First-principles data

According to DFT-PBE, a Nb$_{2}$AsP(010) slab (space group Imm2) (6.9 Å film) has a work function of 4.60 eV.

At the DFT-r2SCAN level, a sheet of TeCrO6 (space group Pm) (2 layers) (remark: doubtful) shows an electron affinity of 6.86 eV.

According to r2SCAN+D3(BJ)-ATM, Ga substituting for Zn (site 3 of 4) in MgZn7O8 (space group Amm2) (1 in 14) (remark: doubtful: it includes the strain energy of another functional's geometry) has a substitution energy of -0.04 eV.

At the DFT-HSE06 level, a neutral copper interstitial in hexagonal perovskite CsMgCl$_{3}$ (30-atom cell) shows a theoretical widest gap near the Fermi level of 3.508 eV, a theoretical gap between filled and empty levels of 0.812 eV, a net spin moment of the cell of 1 μB and a largest spin moment on one atom of 0.197 μB. Measurements on undoped CsMgCl3 (P63/mmc) find a band gap of 8.5 eV.

At the DFT-PBE level, the (001) surface of SrSi2 (space group P4132) (9.7 Å film) shows a work function of 3.20 eV.

At the DFT-PBEsol level, a slab model of the (110) surface of Mn-Co-Pt-Ni compound MnCoPtNi (about 8 Å thick (on the ordered crystal's own axes)) shows a density of states within about 0.2 eV of the Fermi level of 1.123 states/eV per atom, a spin polarisation near the Fermi level of -34.81 % and a largest spin moment on one atom of 3.573 μB.

At the PBE+D3(BJ) level, an isolated sheet of lead titanium bromide (PbTiBr$_{6}$) (space group R3) (1 layer) shows an electron affinity of 5.25 eV.

According to HSE06@PBE, a chalcopyrite Ga$_{2}$PAs(110) slab (9.8 Å film) has a theoretical band gap of 1.44 eV. In the lab, bulk Ga2PAs (alloy, F-43m) shows a band gap of 2.0 eV (300 K).

At the PW91 level, an isolated sheet of TiSnS$_{2}$Se$_{2}$ (space group P2/m) (2 layers) shows a density of states within about 0.2 eV of the Fermi level of 0.235 states/eV per atom.

At the DFT-PBEsol level, a nitrogen-on-carbon substitution in zincblende SiC (1 in 16) shows a theoretical widest gap near the Fermi level of 1.088 eV and a theoretical gap between filled and empty levels of 0.000 eV. Experimentally, undoped SiC (3C, F-43m) has a band gap of 2.36 eV (300 K).

At the DFT-PBE level, Pt2Mo-type VNi2 (space group Immm) shows a volume of 11.5 Å³/atom. In the lab, it shows a volume of 11.57 Å³/atom (diffraction).

At the RPBE level, a cobalt-on-copper substitution in fluorite-type Al$_{2}$Cu (space group Fm$\bar{3}$m) (25% Co) shows a density of states within about 0.4 eV of the Fermi level of 0.388 states/eV per atom.

At the DFT-PBE level, the (11-20) surface of SrPtAs (space group P63/mmc) (10.7 Å film) shows a surface energy of 0.84 J/m2.

At the PET-OMat-S (machine-learned potential) level, Ga$_{4}$SbP$_{3}$ (space group P$\bar{4}$3m) shows a bulk modulus of 64 GPa.

At the DFT-PBEsol level, a neutral Ge vacancy (next to 5 Ge, 3 Hf and 2 Ta) in HfTa2Ge6 (space group C222) (36-atom cell) shows a mean outward shift of the defect site's first shell of neighbours of -0.043 Å and a largest shift of a host atom of 0.187 Å.

According to DFT-PBE, the (010) surface plane of gallium aluminum antimonide (GaAl$_{2}$Sb$_{3}$) (space group Cm) (13.0 Å film) has a theoretical band gap of 0.58 eV.

According to DFT-r2SCAN, an Au$_{4}$NI(100) slab (space group I$\bar{4}$m2) (3.6 Å film) has a surface energy of 0.48 J/m2.

According to DFT (LDA), Se$_{5}$S$_{4}$ (space group P1) has a mean electron effective mass of 0.20 m_e.

At the HSE06@PBE level, cadmium magnesium zinc selenide (CdMgZn$_{2}$Se$_{4}$) (space group P$\bar{4}$2m) shows a theoretical widest gap near the Fermi level of 2.101 eV and a theoretical gap between filled and empty levels of 2.101 eV.

At the DFT-PBE level, the (110) surface of SnSiO4 (space group I41/amd) (7.0 Å film) shows a mean distance to the nearest neighbour of 1.748 Å, a distance between the film's outermost nuclei of 6.631 Å and a shortest distance between two atoms of 1.652 Å.

At the DFT-PBEsol level, a neutral Zn interstitial in MgZnSe2 (space group P3m1) (36-atom cell, from the pure elements) shows a formation energy of 2.02 eV.

According to DFT-PBE, an oxygen-on-nitrogen substitution (site 3 of 3) in hafnium zirconium nitride (HfZr$_{4}$N$_{5}$) (space group R$\bar{3}$m) (6.67% O) has a lattice constant a of 3.241 Å, a lattice constant c of 39.77 Å, a mean distance from the doped site to its 6 nearest neighbours of 2.379 Å and a change in volume per atom of 0.150 %.

According to SevenNet-0 (machine-learned potential), Pd3Sb4 (space group C2/m) has a formation energy of -0.39 eV/atom.

According to PET-OMat-S (machine-learned potential), a neutral Ta-on-Ti antisite in TaTiC2 (space group P4/mmm) (32-atom cell, from the pure elements) has a formation energy of 0.58 eV.

According to PET-MAD-S 1.6 (machine-learned potential), the (110) surface of Al2Ru (space group Fm-3m) (12.2 Å film) has a surface energy of 1.41 J/m2.

According to AM05, Cs$_{2}$SnClI$_{5}$ (space group I4mm) has a volume of 45.8 Å³/atom.

At the PBE+D3(BJ) level, WMoS$_{3}$Se (space group Cm) shows a theoretical smallest direct gap of 1.437 eV.

According to DFT-PBEsol, a Nb$_{4}$CN(010) slab (space group P2$_{1}$/m) (9.3 Å film) has a density of states within about 0.2 eV of the Fermi level of 0.756 states/eV per atom.

At the DFT (LDA) level, the (001) surface of rock-salt CaO (space group Fm-3m) (4.8 Å film) shows an ionization energy of 4.19 eV.

According to DFT-PBEsol, the (001) surface plane of scandium indium nitride (Sc$_{2}$InN$_{3}$) (space group Immm) (19.2 Å film) has a mean distance to the nearest neighbour of 2.185 Å, a distance between the film's outermost nuclei of 17.63 Å and a shortest distance between two atoms of 2.118 Å.

At the DFT-HSE06 level, the (110) surface of PbSn4Te5 (space group I4/mmm) (6.4 Å film) shows an ionization energy of 4.29 eV.

According to GFN1-xTB (tight binding), diamond-cubic Ge has a bulk modulus of 70 GPa. In experiments on it, the bulk modulus is 77.2 GPa (isothermal).